Simulation summary

LiSr3RuO6 (R-3c); r2SCAN meta-GGA; cell volume per atom: 13.5 Å3/atom
Zn2(SeO3)F2 (Pnma); r2SCAN meta-GGA; cell volume per atom: 12.0 Å3/atom; vs expt.: volume 12.00 Å³/atom (153 K, diffraction)
CaMnF5 (C2/c); r2SCAN+U; cell volume per atom: 14.5 Å3/atom; vs expt.: CaMnF5 (P2/c): volume 14.28 Å³/atom (293 K, diffraction)
CaCoNi3O8 (R-3m, No. 166); r2SCAN+U; cell volume per atom: 11.5 Å3/atom
AsN2U2 (P-3m1, No. 164); r2SCAN meta-GGA; cell volume per atom: 17.4 Å3/atom
Cu3Zn(OH)6Cl2 (R-3m); r2SCAN meta-GGA; cell volume per atom: 10.5 Å3/atom; vs expt.: volume 10.54 Å³/atom (diffraction)
Ba3Cl2O5Tm2 (I4/mmm, No. 139); r2SCAN meta-GGA; cell volume per atom: 19.7 Å3/atom
AgCuGeHgSe4 (I-4, No. 82); r2SCAN+rVV10; cell volume per atom: 24.4 Å3/atom
CaCl2-type CaBr2 (Pnnm); r2SCAN+rVV10; cell volume per atom: 32.1 Å3/atom; vs expt.: volume 32.74 Å³/atom (diffraction)
O4PrTa (P21/c, No. 14); r2SCAN meta-GGA; cell volume per atom: 13.4 Å3/atom
AgAuO2 (P21/c); r2SCAN meta-GGA; cell volume per atom: 14.5 Å3/atom
1212-type Ba2Cu2O7PrTl; r2SCAN meta-GGA; cell volume per atom: 14.8 Å3/atom
MgVP4O12 (C2/c); r2SCAN+U; cell volume per atom: 12.1 Å3/atom
BK2NaP2 (C2/m, No. 12); r2SCAN+rVV10; cell volume per atom: 26.6 Å3/atom; vs expt.: volume 27.16 Å³/atom (diffraction)